Formula & Space group & Theory & V/N [A^3/atom] & expt. \\
\hline
Na3CrF6 & P21/c & DFT-PBE & 12.9 & volume = 12.39 Å³/atom (diffraction) \\
PtS & P4$_2$/mmc & HSE06+D3 & 18.0 & volume = 18.36 Å³/atom (diffraction) \\